Computed values

Task: estimate the SevenNet-l3i5 (machine-learned potential) result for Ti4VCN4 (R3m) ((0001) in-plane biaxial strain of +0.75%).
Answer: cell volume per atom 9.6 Å^3/atom

Task: estimate the r²SCAN+rVV10 result for AlB3N3As (P3m1) (remark: doubtful: it includes the strain energy of another functional's geometry).
Answer: enthalpy of formation -0.16 eV per atom

Q: What does Vashishta (force field) give for silicon(IV) oxide (P1) ((001) in-plane biaxial strain of -1%)?
A: The cell volume per atom is 16.7 Å^3/atom.
In experiments on unstrained SiO2 (P1), the volume is 14.74 Å³/atom (diffraction).

Q: What does HSE06+D3(BJ) give for a free-standing 2D crystal of ordered Ge0.5Sn0.5I2 (-1.5% in-plane biaxial strain)?
A: The electron affinity is 3.63 eV.

Task: estimate the DFT (LDA) result for tetragonal barium metatitanate.
Answer: cell volume per atom 12.3 Å^3/atom
Experimentally, BaTiO3 (P4mm) has a volume of 12.85 Å³/atom (diffraction).

Task: estimate the DFT (r2SCAN) result for chalcopyrite lithium selenoindate.
Answer: enthalpy of formation -1.06 eV per atom

Task: estimate the DFT (LDA) result for ZrMoN2 (P-3m1).
Answer: DOS near E_F (about ±0.2 eV) 0.320 states/eV per atom and average band velocity magnitude at E_F 3.669 10⁵ m/s

Q: What does MACE-MPA-0 (machine-learned potential) give for Ag3Fe (Fm-3m)?
A: The cell volume per atom is 16.8 Å^3/atom.